Computed values

* Li2Ba2PBi (P-6m2): HSE06 hybrid DFT (remark: doubtful) me* 0.38 m_e
* CuMnO2 (P-1): DFT (PBEsol) maximum spin magnetic moment on a single atom 3.474 Bohr magnetons [measured: ordered moment = 3.05 μB (triclinic, magnetically ordered, powder, for Mn, earlier neutron diffraction)]
* CsRbAgBi (Ama2): PET-MAD-S 1.6 (machine-learned potential) Debye temperature from elastic wave velocities 102.6 K
* CuSbS (Pmn2_1): MACE-MPA-0 (machine-learned potential) polycrystalline shear modulus in the Voigt-Reuss-Hill approximation 21.18 GPa, polycrystalline Young's modulus (Hill) 57.61 GPa, VRH Poisson's ratio 0.360, longitudinal wave velocity of the polycrystalline aggregate 3.988 km s⁻¹, transverse acoustic velocity vT in polycrystalline form 1.865 km s⁻¹, Debye temperature from elastic wave velocities 231.2 K
* Ag2HgSiSe2Te2 (Pm): DFT-LDA (remark: doubtful: it includes the strain energy of another functional's geometry) relative energy vs. Fmm2 ordering -2.106 meV atom⁻¹
* Pb4CdS4Se (R3m), on the lattice of Pb4GeS4Se: HSE06 hybrid DFT calculated Eg 1.0 eV
* PtS2 (R-3m), at 8 GPa: HSE06+D3 calculated smallest valence-to-conduction band gap at the same k-point 1.827 eV
* ordered ScAl0.5In0.5Te3 (Cm): r2SCAN+D3(BJ) (remark: doubtful: it includes the strain energy of another functional's geometry) enthalpy of formation -0.9 eV/atom